First-principles data

Q: What does PBEsol give for FePt5Zn4 (P4/mmm)?
A: The formation energy per atom is -0.5 eV/atom.

Q: What does SCAN give for ordered Ta₀.₅Nb₀.₅O₂ (Pmn2₁) (remark: doubtful: it includes the strain energy of another functional's geometry)?
A: The formation energy per atom is -2.8 eV/atom.

Task: estimate the PBEsol result for PtRu₂W (Amm2) (under biaxial strain of -2% in the (001) plane).
Answer: mean atomic volume 14 Å³/atom

Q: What does r2SCAN give for CaTeSe2 (P4mm) (on the lattice of BaTeSe2)?
A: The computed energy band gap is 0.0 eV.

Q: What does SG4 give for PbCaTe₂ (P4/mmm)?
A: The mean atomic volume is 32 Å³/atom.

Q: What does HSE06 give for Ir₃Hf (Pm3̄m)?
A: The mean atomic volume is 15 Å³/atom.
Measurements on it find a volume of 15.13 Å³/atom (diffraction).

Q: What does PBEsol give for Au₂SiSe₃ (Cmc2₁) (remark: doubtful)?
A: The static ε_r is 9.

Task: estimate the PBEsol result for Pt₃Fe (I4/mmm) (under biaxial strain of +0.75% in the (001) plane).
Answer: half-trace of the in-plane stress tensor (compression negative) 2.143 GPa